DFT results

With TM, we obtain for ordered In0.25Ga0.75As (Pm) a calculated energy gap of 0.30 eV. Measurements on In0.25Ga0.75As (alloy, F-43m) find a band gap of 1.18 eV (film, strained on GaAs, optical measurement).

Calculations on titanium iridium silicide (Ti2IrSi2) (Immm) with r²SCAN yield an electronic DOS in a window of about ±0.2 eV centered on the Fermi energy of 0.754 states/eV per atom, a Drude plasma energy ħω_p averaged over directions of 3.829 eV and a ⟨ρλ⟩ (orientational average) of 11.17 10⁻¹⁶ Ω m².

With mTASK, we obtain for Li2GeO3 (Cmc21) (on the lattice of Li2SiO3) a calculated direct band gap of 6.306 eV. As measured, unstrained Li2GeO3 (Cmc21) has an optical gap of 6.0 eV.

With HISS, we obtain for dinickel boride (Ni2B) (I4/mcm) (uniaxially strained by +1.2% along [001]) a calculated energy gap of 0.00 eV. Experimentally, unstrained Ni2B (I4/mcm) has a band gap of 0 eV (metallic, no gap).